DFT results

compound; space group; theory; remark; ratio of bulk modulus to shear modulus; longitudinal acoustic velocity [km/s]; vt [km/s]; average sound velocity [km/s]; characteristic Debye temperature Θ [K]; minimum lattice contribution to the thermal conductivity [W m-1 K-1]; lab value
CrSiTe3; R-3, No. 148; r2SCAN+rVV10; -; 1.59; 3.20; 1.87; 2.08; 204; 0.42; Debye temperature = 254 K (trigonal layered van der Waals, calorimetric, low-temperature heat capacity)
C17H12ClNO; P-1, No. 2; r2SCAN+rVV10; -; 2.81; 3.50; 1.72; 1.93; 267; 0.83; -
AgCuTiTe3; C2/m, No. 12; r2SCAN+rVV10; -; 2.05; 3.38; 1.84; 2.05; 210; 0.46; -
TmMgGa; P-62m, No. 189; r2SCAN; metallic, and in good metals electrons carry most of the heat; 1.19; 4.61; 2.90; 3.19; 341; 0.75; -
Ca2CrN3; P-1, No. 2; r2SCAN; -; 2.01; 7.16; 3.91; 4.36; 545; 1.5; -
Sr2AuIn; P4/mmm; r2SCAN; metallic, and in good metals electrons carry most of the heat; 1.94; 3.04; 1.68; 1.87; 178; 0.36; -
Cu6Zn2Al; C2/m, No. 12; r2SCAN; metallic, and in good metals electrons carry most of the heat; 3.43; 4.93; 2.26; 2.55; 330; 0.99; -
CaFe3O5; Cmcm, No. 63; r2SCAN+U; -; 2.12; 7.48; 4.02; 4.49; 607; 1.8; -
Sc4RhCu2Ag; R-3m; r2SCAN; metallic, and in good metals electrons carry most of the heat; 2.82; 5.03; 2.47; 2.77; 317; 0.82; -
Sr6Cr2RuO12; P-1, No. 2; r2SCAN+U; -; 1.70; 6.64; 3.81; 4.23; 532; 1.4; -
Sc4PdAg2Ga; R-3m, No. 166; r2SCAN; metallic, and in good metals electrons carry most of the heat; 2.66; 4.81; 2.41; 2.70; 301; 0.75; -
La5CSe4; I4, No. 79; r2SCAN+rVV10; metallic, and in good metals electrons carry most of the heat; 1.86; 4.52; 2.53; 2.81; 280; 0.59; -
Nb3Se5Cl7; P21/m, No. 11; r2SCAN+rVV10; -; 1.59; 2.98; 1.75; 1.94; 197; 0.42; -
Sr2ZnSi2; C2/m, No. 12; r2SCAN; metallic, and in good metals electrons carry most of the heat; 1.32; 4.98; 3.05; 3.37; 341; 0.71; -
Sr2PdSn6; P-3m1, No. 164; r2SCAN; metallic, and in good metals electrons carry most of the heat; 2.37; 3.38; 1.76; 1.97; 195; 0.43; -
NbReSi; Ima2; r2SCAN; metallic, and in good metals electrons carry most of the heat; 2.26; 6.02; 3.17; 3.55; 429; 1.1; NbReSi (hexagonal ZrNiAl-type, P-62m): Debye temperature = 331 K (calorimetric, heat capacity)
LaYC4; C2/m; r2SCAN; metallic, and in good metals electrons carry most of the heat; 2.49; 5.74; 2.94; 3.29; 394; 1.0; -
Rh2SnBi; P-6m2; r2SCAN; metallic, and in good metals electrons carry most of the heat; 2.64; 4.33; 2.17; 2.44; 267; 0.66; -
C8H8N2Br2; C2/m, No. 12; r2SCAN+rVV10; -; 1.89; 3.14; 1.75; 1.95; 256; 0.72; -
LaMnRuP2; I-4m2, No. 119; r2SCAN; metallic, and in good metals electrons carry most of the heat; 2.18; 5.23; 2.79; 3.12; 356; 0.89; -
CuScSeS; C2/m, No. 12; r2SCAN; -; 1.99; 4.96; 2.72; 3.03; 335; 0.80; -
SrMg5Ir2; Immm, No. 71; r2SCAN; metallic, and in good metals electrons carry most of the heat; 1.79; 4.11; 2.32; 2.58; 274; 0.62; -
C18H24N4O8S2; P-1; r2SCAN+rVV10; -; 2.42; 4.05; 2.09; 2.34; 331; 1.0; -
Zn4MnS5; P3m1, No. 156; r2SCAN; -; 2.43; 5.38; 2.77; 3.11; 341; 0.83; -
TmAl3(BO3)4; R32; r2SCAN; -; 2.20; 8.60; 4.58; 5.11; 734; 2.3; -
Sc6PtBi2; P-62m, No. 189; r2SCAN; metallic, and in good metals electrons carry most of the heat; 1.91; 4.30; 2.39; 2.66; 276; 0.62; -
Sc2HfZn3; P-3m1, No. 164; r2SCAN; metallic, and in good metals electrons carry most of the heat; 1.83; 4.82; 2.71; 3.01; 341; 0.82; -
CuAu2AlTe4; I-42m; r2SCAN+rVV10; metallic, and in good metals electrons carry most of the heat; 4.70; 3.30; 1.34; 1.52; 149; 0.36; -
Ta5VRu4; P4/mmm, No. 123; r2SCAN; metallic, and in good metals electrons carry most of the heat; 2.77; 5.09; 2.51; 2.82; 335; 0.90; -
Ta2SnB; P63/mmc; r2SCAN; metallic, and in good metals electrons carry most of the heat; 2.24; 4.69; 2.48; 2.78; 327; 0.84; -
Ba2MgIn2Bi4; C2/m, No. 12; r2SCAN+rVV10; metallic, and in good metals electrons carry most of the heat; 2.23; 2.65; 1.40; 1.57; 145; 0.29; -
Fe4GeO8; C2/m, No. 12; r2SCAN+U; -; 2.50; 7.28; 3.72; 4.17; 551; 1.6; -